Simulation summary

Within r2SCAN+rVV10, Y2TbTl3Te6 in C2/m (remark: 4f levels left out) is found to have a calculated least direct gap of 1.43 eV, a calculated band gap with spin-orbit coupling of 0.64 eV and a calculated least direct gap with spin-orbit coupling of 1.20 eV.

Within DFT-HSE06, K2Rb3TeO6 in C2/m is found to have a calculated least direct gap of 0.66 eV.

Within DFT-HSE06, NpTlBr5 in C2/c is found to have a calculated least direct gap of 2.57 eV.

C13H7F4N in P21 was studied in DFT-HSE06, where its calculated least direct gap equals 3.57 eV and its calculated band gap with spin-orbit coupling equals 3.04 eV.

Within r2SCAN+rVV10, Np2AgRb3S6 in C2/m is found to have a calculated least direct gap of 1.03 eV and a calculated band gap with spin-orbit coupling of 0.86 eV.

Within DFT-HSE06, CrGe2F6 in C2/c is found to have a calculated least direct gap of 4.28 eV.

AsSeI in P21/c was studied in DFT-HSE06, where its calculated least direct gap equals 2.11 eV, its calculated band gap with spin-orbit coupling equals 2.00 eV and its calculated least direct gap with spin-orbit coupling equals 2.06 eV.

BiLa3O7 in Cmcm was studied in GW (G₀W₀@r2SCAN), where its calculated least direct gap equals 3.36 eV, its quasiparticle weight at valence top equals 0.75, its quasiparticle weight at conduction bottom equals 0.79, its calculated band gap with spin-orbit coupling equals 3.09 eV and its calculated least direct gap with spin-orbit coupling equals 3.37 eV.

Within r2SCAN+U, Tl2UI4F2 in C2/m is found to have a calculated least direct gap of 2.11 eV and a calculated band gap with spin-orbit coupling of 1.93 eV.

Within DFT-HSE06, ScCu2YO4 in P-3m1 is found to have a calculated least direct gap of 3.83 eV and a calculated band gap with spin-orbit coupling of 3.72 eV.

Within DFT-HSE06, Ba7SnB6O18 in R-3 is found to have a calculated least direct gap of 5.50 eV, a calculated band gap with spin-orbit coupling of 5.43 eV and a calculated least direct gap with spin-orbit coupling of 5.50 eV.

Ti5Sr5O13 in P-1 was studied in DFT-HSE06, where its calculated least direct gap equals 0.90 eV.

Within DFT-HSE06, LaSF in Pnma is found to have a calculated least direct gap of 4.07 eV and a calculated band gap with spin-orbit coupling of 4.07 eV. When LaSF (P4/nmm) is measured, the band gap is 2.71 eV (powder, diffuse reflectance). When LaSF (tetragonal, PbFCl type, P4/nmm) is measured, the optical gap is 3.0 eV (diffuse reflectance).

Rb2SeI4 in I4/mmm was studied in DFT-HSE06, where its calculated least direct gap equals 2.42 eV, its calculated band gap with spin-orbit coupling equals 2.29 eV and its calculated least direct gap with spin-orbit coupling equals 2.34 eV.

HgSrAs2O7 in P-1 was studied in DFT-HSE06, where its calculated least direct gap equals 3.26 eV, its calculated band gap with spin-orbit coupling equals 3.15 eV and its calculated least direct gap with spin-orbit coupling equals 3.21 eV.

Within DFT-HSE06, TiBr2F in Immm is found to have a calculated least direct gap of 2.65 eV.